{"compound": "Mg2Pb", "space_group": "Fm-3m", "method": "r2SCAN+D3(BJ)", "mean atomic volume [Å³/atom]": 26, "experiment": "volume = 26.38 Å³/atom (293 K, diffraction)"}
{"compound": "B2CS", "space_group": "R3m", "method": "DFT-LDA", "mean atomic volume [Å³/atom]": 9}
{"compound": "AlGa3O6", "space_group": "Cm", "method": "GFN1-xTB (tight binding)", "mean atomic volume [Å³/atom]": 11}
{"compound": "Ga7AlN2P6", "space_group": "R3m", "method": "DFT (r2SCAN)", "mean atomic volume [Å³/atom]": 18}
{"compound": "cubic cadmium(II) fluoride", "method": "SevenNet-0 (machine-learned potential)", "mean atomic volume [Å³/atom]": 14, "experiment": "volume = 13.03 Å³/atom (diffraction)"}
{"compound": "KCd4P3", "space_group": "R-3m", "system": "(0001) biaxial strain, ε = -1.5%", "method": "DFT (PBEsol)", "mean atomic volume [Å³/atom]": 23, "experiment": "unstrained KCd4P3 (R-3m): volume = 24.20 Å³/atom (200 K, diffraction)"}
{"compound": "NbVC2", "space_group": "R-3m", "method": "MACE-MPA-0 (machine-learned potential)", "mean atomic volume [Å³/atom]": 10}
{"compound": "ScGaN2", "space_group": "P-4m2", "system": "under uniaxial strain of +1.5% in the [100] direction", "method": "revPBE", "mean atomic volume [Å³/atom]": 14}
{"compound": "Sr10Ge3Si3", "space_group": "F222", "system": "(100) biaxial strain, ε = -1.5%", "method": "DFT (PBEsol)", "mean atomic volume [Å³/atom]": 31}
{"compound": "Ti2SiGe", "space_group": "C2/m", "method": "LAK", "mean atomic volume [Å³/atom]": 16}
{"compound": "Sr2SnNbO6", "space_group": "P4/mmm", "method": "MACE-MPA-0 (machine-learned potential)", "mean atomic volume [Å³/atom]": 14}
{"compound": "SrCuSb", "space_group": "P63/mmc", "method": "DFT (r2SCAN)", "mean atomic volume [Å³/atom]": 26}